Calculated properties

At the HSEsol level, lutetium monosilicide [Cmcm, No. 63] shows a V/N of 19.6 A^3/atom.
According to vdW-DF-cx, hcp zinc [P63/mmc, No. 194] (remark: the same as without the splitting, since it has no polar mode) has a maximum phonon frequency at Γ with the non-analytical term correction of 144 cm^-1.
According to r2SCANh, LiClO4 [Pnma] has a calculated band-gap energy of 8.20 eV.
According to vdW-DF3-opt2, Rb3Ti3O(PO4)3(P2O7) [Pca21, No. 29] has a length of lattice vector a of 18.312 Å, a b-axis lattice constant of 6.330 Å and a lattice parameter c of 14.830 Å. Measurements on it find a = 18.297, b = 6.304, c = 14.794 Å (orthorhombic, single crystal, 296.15 K, single-crystal XRD, on the paper's own axes).
At the rVV10 level, skutterudite CeOs4P12 shows a compression modulus of 160 GPa. When CeOs4P12 (Im-3) is measured, the bulk modulus is 150 GPa (filled skutterudite, LaFe4P12 type, x-ray diffraction).
According to HSE06 hybrid DFT, wolframite-type magnesium tungstate (structure from r2SCAN relaxation) has a calculated band-gap energy of 4.86 eV. Measurements on it find a band gap of 4.95 eV (77 K, excitation threshold of thermally stimulated luminescence).
According to optB86b-vdW, tetragonal terbium phosphate has an isotropic shear modulus of 61.5 GPa, a polycrystalline Young's modulus E of 162 GPa, a polycrystalline Poisson's ratio ν of 0.319, an elastic stiffness constant C11 of 281 GPa, an elastic stiffness constant C12 of 30.5 GPa and an elastic stiffness constant C13 of 97.7 GPa.
At the HSE06 hybrid DFT level, boron carbide [Cm, No. 8] shows a calculated band-gap energy of 3.80 eV. Experimentally, B4C (R-3m) has a band gap of 2.09 eV (boron carbide, exact stoichiometry not stated; later revised value).
At the BLYP level, BaEr2ZnO5 [Pnma, No. 62] shows a formation enthalpy of -2.99 eV/atom.
According to GLLB-SC, Na2CdSnS4 [C2] (on the r2SCAN+rVV10 structure) has a calculated band-gap energy of 3.86 eV.
At the RPBE level, 2H-MoSe2 [P63/mmc] (remark: it relaxed far from the starting structure) shows a V/N of 28.3 A^3/atom.
According to LAK, C16 Zr2Ni has a formation enthalpy of -0.24 eV/atom. Experimentally, Zr2Ni (I4/mcm) has a formation enthalpy of -93.5 kJ/mol (by direct synthesis calorimetry).